Simulation summary

DFT-PBEsol gives CaO6Sb2Sn (R3) (+2.25% shear, axes [1-100] and [0001]) a lowest zone-center optical phonon frequency (negative if imaginary) of 64.13 cm-1, an average high-frequency dielectric constant of 4.486 and a direction-averaged n(0) of 2.118.

DFT-PBEsol gives Hg2PbTe4Zn (P3m1) a ΔH_f of -0.16 eV per atom.

DFT-r2SCAN predicts that TiNb4CN4 (P3m1) has a density of 7.519 g/cm^3, a nearest-neighbor distance averaged over all atoms of 2.204 angstrom, a lattice parameter a of 2.964 angstrom, a lattice parameter c of 14.15 angstrom and an average Ti-site bond length (6 nearest neighbors) of 2.176 angstrom.

vdW-DF-cx gives Al4Rh3Ru (P4/mmm) a volume per atom of 13.4 Å^3/atom.

rev-vdW-DF2 gives AgAlLi2 (F-43m) a N(E) within ~0.2 eV of E_F of 0.328 states/eV per atom and an average electron speed at the Fermi level of 9.901 10⁵ m/s.

r2SCAN+rVV10 gives NbNi3 (Pmmn) (+2% uniaxial strain along [010]) a volume per atom of 12.0 Å^3/atom. Experimentally, unstrained NbNi3 (Pmmn) has a volume of 12.32 Å³/atom (diffraction).

PET-MAD-S 1.6 (machine-learned potential) predicts that C2InMgZr4 (P-6m2) has a lowest zone-center optical phonon frequency (negative if imaginary) of 45.76 cm-1.

DFT-PBEsol gives BaLu4O8Pb (Amm2) (+3% equibiaxial strain in (001), other strain components zero) an E_strain of 21.93 meV atom⁻¹ and an avg. in-plane stress (+ = tension) of 7.479 GPa.

DFT-r2SCAN gives CoFeSiTi (F-43m) (under biaxial strain of +0.75% in the (001) plane) a net magnetic moment μ of 0.25 μB per atom. In experiments on unstrained CoFeSiTi (F-43m), the saturation moment per atom is 0.3108 μB (magnetometry).

HSE06+BSE predicts that BaMgO8Si2Sr2 (P-3m1) (constrained to the BaCa2MgSi2O8 lattice) has a refractive index at 589 nm including excitonic effects of 1.889.

mBEEF gives AlAsGaSb (P3m1) (under biaxial strain of -3.6% in the (0001) plane) an E_strain of 37.25 meV atom⁻¹ and an avg. in-plane stress (+ = tension) of -6.589 GPa.

DFT-r2SCAN predicts that AsCuZn2 (Fm-3m) has a N(E) within ~0.2 eV of E_F of 0.207 states/eV per atom, an average electron speed at the Fermi level of 8.505 10⁵ m/s, a Drude plasma energy ħω_p averaged over directions of 5.885 eV and a direction-averaged resistivity scaling figure of merit (ρ_0λ) of 15.68 10⁻¹⁶ Ω m².

DFT (LDA) gives Pt2Au3 (R-3m) (+1% biaxial strain in the (0001) plane) a calculated E_g of 0.00 eV.

DFT-PBEsol predicts that MgZnO2 (P4/mmm) (+1% uniaxial strain along [110], other dimensions held) has an E_strain of 0.487 meV atom⁻¹ and a uniaxial stress (+ tensile, − compressive) of 2.562 GPa.

GFN1-xTB (tight binding) predicts that Ag4Br5Na (I4/mmm) (under biaxial strain of -1.6% in the (001) plane) has a lowest zone-center optical phonon frequency (negative if imaginary) of 17.55 cm-1.

AM05 predicts that B1 OSr (under 8 GPa) has an electron effective mass m* of 0.49 m₀. Measurements on OSr (Fm-3m) at ambient pressure find an electron mass of 0.77 m_e (polaron, Hall mobility).

DFT-PBEsol predicts that Al2Ir3Mn3Ta3Tl (Imm2) (under biaxial strain of -0.75% in the (001) plane) has a volume per atom of 14.3 Å^3/atom.

DFT-r2SCAN gives HNaSeZn (R-3m) (under biaxial strain of -1.5% in the (11-20) plane) a volume per atom of 17.9 Å^3/atom.

DFT-PBEsol gives Al3B2P3As2 (R3m) (+0.75% biaxial strain in the (0001) plane) (remark: without LO-TO splitting) a highest optical phonon frequency at Γ of 734 cm-1.

DFT-HSE06 predicts that Ti3Mo5 (C2) has a N(E) within ~0.2 eV of E_F of 0.660 states/eV per atom.

DFT-r2SCAN predicts that InLaSe3 (Pnma) (constrained to the LaLuSe3 lattice) (remark: without LO-TO splitting) has a highest optical phonon frequency at Γ of 190 cm-1.

DFT-HSE06 predicts that Cu3Au-type Ni3Sn (-0.8% axial strain in the [001] direction) (remark: without LO-TO splitting) has a highest optical phonon frequency at Γ of 260 cm-1.

rVV10 gives HfTiSe2Te2 (P3m1) a calculated E_g of 0.00 eV.

PET-OMAD-S+D3(BJ) (machine-learned potential) gives CsRbCu4V2S8 (Pm) a VRH shear modulus G of 11.49 GPa, a polycrystalline Young's modulus (Hill) of 30.79 GPa, a highest zone-center phonon frequency of the computed cell of 492.2 cm-1, an enthalpy of mixing ΔH_mix from the Ama2 end members RbCu2VS4 and CsCu2VS4 of 1.172 meV atom⁻¹, a Poisson's ratio (Voigt–Reuss–Hill average) of 0.339 and a polycrystalline longitudinal elastic wave velocity v_l of 3.372 km/s.